First-principles data

According to PBEsol, In4GaAsSb4 [Imm2] (at 6 GPa) has an average volume per atom of 29 Å3/atom.
At the HSE06 level, Ag2Au4In [Cm] shows an average volume per atom of 18 Å3/atom.
According to rMS-RPBEl, HfCoZn [Cmcm] has an average volume per atom of 15 Å3/atom.
According to PBEsol, ScInZnSe3 [Cmcm] ((010) plane strained biaxially by -1%) has an average volume per atom of 23 Å3/atom.
According to PBEsol, Mg3O2Se [Immm] has an average volume per atom of 13 Å3/atom.
At the vdW-DF3-opt1 level, CaCdSi [P4/nmm] shows an average volume per atom of 23 Å3/atom.
According to r2SCAN-L, ZnSnSSe [P2/m] has an average volume per atom of 22 Å3/atom.
At the HSE06+D3(BJ) level, Ti2SSeTe2 [P3m1] shows an average volume per atom of 22 Å3/atom.
At the r²SCAN level, SrCo2Pb2 [I4/mmm] shows an average volume per atom of 22 Å3/atom.
When Ti2N (I41/amd) is measured, the volume is 12.58 Å³/atom (diffraction). At the HSEsol level, Ti2N [P-3m1] shows an average volume per atom of 12 Å3/atom.
According to HISS, In2CO [I-42d] has an average volume per atom of 16 Å3/atom.
Experimentally, unstrained SiO2 (C2221) has a volume of 15.08 Å³/atom (diffraction). At the r2SCAN+rVV10 level, orthorhombic tridymite (silicon dioxide) [C222_1] ((001) plane strained biaxially by +0.5%) shows an average volume per atom of 14 Å3/atom.
At the PET-OMat-S (machine-learned potential) level, Nb4C2SnS [P-6m2] shows an average volume per atom of 15 Å3/atom.
According to r²SCAN, VNiC [P-62m] has an average volume per atom of 9 Å3/atom.
According to SG4, InGa5NPAs4 [Pmm2] has an average volume per atom of 21 Å3/atom.
According to r2SCAN+SOC, TaWV2P4 [Fmm2] has an average volume per atom of 14 Å3/atom.
According to PBEsol, VO3 [R-3m] (remark: doubtful) has an average volume per atom of 12 Å3/atom.
According to r²SCAN, Sr3Ti2SnO9 [P-3m1] (-2.4% uniaxial deformation along [11-20]) has an average volume per atom of 12 Å3/atom.
According to HSE06, Cu3Sc3SiSe8 [P-4] has an average volume per atom of 25 Å3/atom.
According to PBEsol, AgCd2InS4 [I-42m] ((001) plane strained biaxially by -1.5%) has an average volume per atom of 24 Å3/atom.
Measurements on unstrained NbO (Pm-3m) find a volume of 12.44 Å³/atom (diffraction). At the r²SCAN level, NbO [Pm-3m] (+2% biaxial strain in the (110) plane) shows an average volume per atom of 13 Å3/atom.
At the PBEsol level, ZnHgC4N4Se3S [P1] shows an average volume per atom of 22 Å3/atom.
According to PBEsol, LaBiO3 [R-3] (at 2 GPa) has an average volume per atom of 16 Å3/atom.
Experimentally, ZnS (F-43m) has a volume of 19.09 Å³/atom (diffraction). At the PBEsol level, sphalerite (zinc(II) sulfide) shows an average volume per atom of 19 Å3/atom.
According to mBEEF, CaPdAlSi2 [I-4m2] has an average volume per atom of 17 Å3/atom.
At the MS-B86bl level, Nb4InGa [C2/m] shows an average volume per atom of 18 Å3/atom.
According to LDA, TiSnPtS6 [R3] has an average volume per atom of 20 Å3/atom.
According to SevenNet-l3i5 (machine-learned potential), Ni5AuSn6 [R-3] (-0.75% biaxial strain in the (0001) plane) has an average volume per atom of 18 Å3/atom.
According to HSE06, ScV5 [Cmmm] has an average volume per atom of 15 Å3/atom.
At the PET-OMat-S (machine-learned potential) level, AuSbSe2 [R-3m] shows an average volume per atom of 32 Å3/atom.
At the HSE06 level, K4H4TeSSe2 [Cm] shows an average volume per atom of 27 Å3/atom.
In the lab, HfO2 (P21/c) shows a volume of 11.53 Å³/atom (diffraction). At the r²SCAN level, m-hafnium dioxide shows an average volume per atom of 11 Å3/atom.